First-principles data

Calculations on CsLaBi (space group #139) with MACE-MPA-0 (machine-learned potential) yield a B_0 of 18 GPa.
With GGA-PBE, we obtain for Mg2Zn4SSe5 (space group #156) a B_0 of 53 GPa.
Calculations on CsRbHfI6 (space group #216) with GGA-PBEsol yield a B_0 of 11 GPa.
With GGA-PBE, we obtain for In2AlAs3 (space group #156) a B_0 of 50 GPa.
Calculations on RuZr3Ni2Si3 (space group #156) with SevenNet-0 (machine-learned potential) yield a B_0 of 137 GPa.
In the lab, Sb (R-3m) shows a bulk modulus of 38.3 GPa (measurement temperature between 1 and 300 K). With LDA, we obtain for Sb (space group Pm-3m) a B_0 of 64 GPa.
With SevenNet-0 (machine-learned potential), we obtain for NbZr4N5 (space group #71) a B_0 of 276 GPa.
With GGA-PBE, we obtain for ScGaAlN3 (space group P3m1) a B_0 of 215 GPa.
When WMnO4 (P2/c) is measured, the bulk modulus is 131 GPa (single crystal, high-pressure single-crystal diffraction of Macavei and Schulz). With SevenNet-0 (machine-learned potential), we obtain for WMnO4 (space group Cmmm) a B_0 of 121 GPa.
Calculations on Sc5InN6 (space group #12) with PET-MAD-S 1.6+D3(BJ) (machine-learned potential) yield a B_0 of 199 GPa.
With MACE-MPA-0+D3(BJ) (machine-learned potential), we obtain for BaSrZr2O6 (space group #225) a B_0 of 159 GPa.
With SevenNet-l3i5 (machine-learned potential), we obtain for Ir3NiGeSi3 (space group #6) a B_0 of 163 GPa.
Measurements on Ni (Fm-3m) find a bulk modulus of 177 GPa (polycrystal, 293 K, soft). With PET-OMat-S (machine-learned potential), we obtain for Ni (space group Fm-3m) a B_0 of 207 GPa.
Calculations on Y3ScMg4 (space group #229) with GGA-PBE yield a B_0 of 43 GPa.
With PET-MAD-S 1.6 (machine-learned potential), we obtain for Mg3Pb5S7Se (space group #160) a B_0 of 61 GPa.
As measured, LaBi (Fm-3m) has a bulk modulus of 52 GPa (rock salt (B1), powder, high-pressure synchrotron XRD). With PET-OMat-S (machine-learned potential), we obtain for rock salt lanthanum bismuthide a B_0 of 46 GPa.
When GaSb (F-43m) is measured, the bulk modulus is 56.2 GPa (300 K, from elastic constants). Calculations on cubic gallium antimonide with GGA-PBEsol yield a B_0 of 52 GPa.
Calculations on PbSi2N4 (space group #122) with GFN1-xTB (tight binding) yield a B_0 of 135 GPa.
Calculations on Au3Cu3Sn2 (space group #187) with MACE-MPA-0 (machine-learned potential) yield a B_0 of 89 GPa.
With r²SCAN, we obtain for KMnSb (space group #129) a B_0 of 27 GPa.
Calculations on Zn2Ge (space group #225) with r²SCAN yield a B_0 of 74 GPa.
Calculations on In2Ga2AsSb3 (space group #160) with MACE-MPA-0 (machine-learned potential) yield a B_0 of 46 GPa.
Calculations on BaTaS3 (space group #194) with revPBE yield a B_0 of 46 GPa.
With MACE-MPA-0 (machine-learned potential), we obtain for CdZnSn4O10 (space group Amm2) a B_0 of 131 GPa.
Calculations on ThNi2 (space group Fd-3m) with GGA-PBEsol yield a B_0 of 147 GPa.
With PBE+D3(BJ), we obtain for HfSSe (space group #12) a B_0 of 37 GPa.
Calculations on CsKH6PbO6 (space group #146) with SevenNet-0 (machine-learned potential) yield a B_0 of 24 GPa.
With optB88-vdW, we obtain for antiperovskite Sr3PbO a B_0 of 46 GPa.
In the lab, Ir (Fm-3m) shows a bulk modulus of 355 GPa (fcc, 300 K). Calculations on fcc iridium with optB88-vdW yield a B_0 of 342 GPa.
With SevenNet-0 (machine-learned potential), we obtain for LuZnSn (space group #46) (remark: doubtful: it relaxed to a cell whose proportions differ from the given one's by over 8%) a B_0 of 64 GPa.
With PET-OMat-S (machine-learned potential), we obtain for L10 CoNi a B_0 of 193 GPa.
Calculations on rock salt magnesium telluride (started as P3221) with PET-MAD-S 1.6+D3(BJ) (machine-learned potential) yield a B_0 of 47 GPa.